DFT results

formula  space group  case  functional  remark  result  measured
NaMgAs  #129  +2.4% biaxial strain in the (001) plane  PBE  -  energy relative to the unstrained structure 4.993 meV/atom; mean in-plane stress (negative in compression) 1.472 GPa  -
lead monoselenide  #225  on the lattice of PbS  PET-MAD-S 1.6 (machine-learned potential)  -  polycrystalline longitudinal sound velocity 3.506 km s⁻¹; transverse acoustic velocity vT in polycrystalline form 1.744 km s⁻¹; Debye temperature from elastic constants 194.8 K  unstrained PbSe (Fm-3m): Debye temperature 156 K (0 K); unstrained PbSe (NaCl type, Fm-3m): longitudinal speed of sound 3220 m/s, transverse speed of sound 1760 m/s
Cd₃SeTe₂  #156  +1% uniaxial strain along [1-100]  PBE  -  cell length a 4.614 Å; c-axis length 11.20 Å; theoretical density 5.440 g/cm^3; avg. NN distance rNN 2.775 Å; minimum distance from Te to its nearest neighbors 2.840 Å; maximum distance from Te to its first-shell neighbors 2.866 Å  -
cubic perovskite CsHgF₃  #221  -  PBE  -  theoretical density 6.377 g/cm^3; avg. NN distance rNN 2.527 Å; cell length a 4.667 Å; Hg-site bond length averaged over the 6 nearest neighbours 2.334 Å  a = 4.57 Å (diffraction)
HfC  P3m1  -  PW91  doubtful: it includes the strain energy of another functional's geometry  E_f -0.03 eV atom⁻¹  HfC (B1, Fm-3m): formation enthalpy -230.3 kJ/mol (298 K)
Ga₃AlB₂N₆  #8  -  rSCAN  -  conduction-band effective mass 0.37 m₀  -
iron triantimonide skutterudite  -  -  revPBE  -  density of states within about 0.4 eV of the Fermi energy 0.709 states/eV per atom; spin polarization P close to the Fermi level -74.95 %; largest atomic spin magnetic moment 1.059 μB  -
MgCdW2O8  P2  -  PBEsol  -  Cd-site bond length averaged over the 6 nearest neighbours 2.253 Å  -
bcc elemental iron  #229  -  r²SCAN  -  density of states within about 0.2 eV of the Fermi energy 0.752 states/eV per atom; average band velocity magnitude at EF 4.377 10⁵ m/s; spin polarization P close to the Fermi level -67.58 %; Voigt–Reuss–Hill shear modulus 63.31 GPa; Young's modulus (Voigt–Reuss–Hill average) 169.5 GPa; elastic stiffness constant C11 222.0 GPa  shear modulus 82 GPa (polycrystal, electrolytic), Young's modulus 212 GPa (polycrystal, 293 K, flexural resonance), C11 233.1 GPa (single crystal, 300 K)
ordered Sc₀.₅Al₀.₅N  #123  +0.8% biaxial strain in the (110) plane  PBEsol  -  cell length a 3.042 Å; c-axis length 4.350 Å; theoretical density 4.125 g/cm^3; avg. NN distance rNN 2.137 Å; minimum distance from Sc to its nearest neighbors 2.137 Å; maximum distance from Sc to its first-shell neighbors 2.175 Å  -
NbWAsP₃  #8  -  PBEsol  -  cell length a 8.791 Å; b-axis length 3.221 Å; c-axis length 7.546 Å; theoretical density 7.929 g/cm^3; avg. NN distance rNN 2.439 Å; ∠(a, c) of the conventional cell 119.4 deg  -
monoclinic disilver carbonate  -  -  WC  -  volume 12.1 A^3/atom  volume 12.57 Å³/atom (diffraction)